Calculations on tetragonal Ir₂LaB₂N in I4/mmm, No. 139 (+0.8% uniaxial deformation along [001]) with HSE06 hybrid DFT yield a density of states within about 0.2 eV of the Fermi level of 0.102 states/eV per atom, an energy relative to the unstrained cell of 0.542 meV/atom and a uniaxial stress, positive in tension of 1.975 GPa.
Calculations on rhombohedral Al₇As₂Sb₅ in R3m, No. 160 (+2% uniaxial deformation along [112̄0]) with r2SCAN meta-GGA (remark: without LO-TO splitting) yield a highest zone-center phonon of 364 cm-1.
With DFT (PBEsol), we obtain for rocksalt sodium fluoride (-1.5% (111) biaxial strain) a volume of 12.1 Å³/atom. When unstrained NaF (Fm-3m) is measured, the volume is 12.44 Å³/atom (303 K, diffraction).
Calculations on Mg5ScPd3Zn3 in Imm2 with SOGGA yield a volume of 16.4 Å³/atom.
With sX-LDA, we obtain for Ca3AlGa2Si2NbO14 in C2 (+0.5% uniaxial strain along [100]) a calculated band gap of 5.24 eV.
With HSE06 hybrid DFT, we obtain for tetragonal AlMg₃N₃ in P4/mmm, No. 123 a volume of 11.9 Å³/atom.
Calculations on rhombohedral ZnCuSr₂ in R3m, No. 160 with DFT (PBEsol) (remark: without LO-TO splitting) yield a highest zone-center phonon of 176 cm-1.
With HSE06+BSE, we obtain for trigonal ScHgRbF₆ in P312, No. 149 (+2.4% axial strain along [112̄0] at fixed cross-section) a binding energy of the lowest direct exciton of 2.229 eV, an energy of the lowest bright exciton of 3.138 eV and a refractive index at 589 nm with excitons of 1.579.
With DFT-LDA, we obtain for monoclinic Sn₂CoFeSi₂ in C2, No. 5 a volume of 14.6 Å³/atom.
Calculations on tetragonal MgCa₄La in P4/mmm, No. 123 (cell parameters taken from SrCa₄Mg) with DFT (PBEsol) yield a resistivity times mean free path, ρλ (along c) of 39.61 10⁻¹⁶ Ω m².
Calculations on SC16 gallium arsenide in Pa3̄, No. 205 (+2.25% (111) biaxial strain) with HISS yield an energy relative to the unstrained cell of 11.21 meV/atom and a mean in-plane stress, positive in tension of 3.643 GPa.
With DFT (PBEsol), we obtain for InGaSe2 in Cc a transverse speed of sound in a polycrystal of 1.623 km/s and an elastic Debye temperature of 182.0 K.
Calculations on orthorhombic Au₄PtBa in Cmmm, No. 65 (at 4 GPa) with HSE06 hybrid DFT yield a density of states within about 0.2 eV of the Fermi level of 0.255 states/eV per atom.
Calculations on orthorhombic Cd₅Se₃Te₂ in Imm2, No. 44 (-1.6% (010) biaxial strain) with DFT (PBEsol) yield an energy relative to the unstrained cell of 3.486 meV/atom and a mean in-plane stress, positive in tension of -1.143 GPa.
With HSE06 hybrid DFT, we obtain for orthorhombic indium monosulfide in Pnnm, No. 58 (-1% (100) biaxial strain) a calculated smallest direct gap of 2.651 eV. As measured, unstrained InS (Pnnm) has a smallest direct gap of 2.45 eV (single crystal, 290 K, electroreflectance).
Calculations on cubic niobium monoxide in Pm3̄m, No. 221 (-1% uniaxial deformation along [111]) with r2SCAN meta-GGA yield a volume of 12.5 Å³/atom. In experiments on unstrained NbO (Pm-3m), the volume is 12.44 Å³/atom (diffraction).
Calculations on cubic TaAlPb₂O₆ in Fm3̄m, No. 225 (at 3 GPa) with GAM yield a volume of 12.4 Å³/atom.
Calculations on hexagonal Ga₄MgSr in P6̄m2, No. 187 with HSE06 hybrid DFT yield a calculated band gap of 0.00 eV.
Calculations on Sr2OsRuFe2Si4 in C222 with r2SCAN+rVV10 (remark: not the ground state) yield a volume of 17.4 Å³/atom.
With DFT (PBEsol), we obtain for PdNi2Ga in P4/mmm (-1.6% biaxial strain in the (110) plane) a lowest optical phonon at the zone centre (negative if imaginary) of 134.6 cm⁻¹.
Calculations on tetragonal calcium silicon nitride in I4̄2d, No. 122 with r2SCAN meta-GGA yield a density of 3.332 g/cm³, a mean distance to the nearest neighbour of 1.920 Å, a lattice constant a of 5.230 Å, a lattice constant c of 7.009 Å and a mean distance from the Ca site to its 4 nearest neighbours of 2.428 Å.
With HISS, we obtain for Na2AlGaS4 in I-4 a calculated smallest direct gap of 4.841 eV.
Calculations on ZnSnPAs in I212121 with r2SCAN meta-GGA (remark: without LO-TO splitting) yield a highest zone-center phonon of 328 cm-1.
Calculations on rhombohedral LiNa₅O₆ in R32, No. 155 with HSE06 hybrid DFT yield a formation energy of -1.05 eV/atom.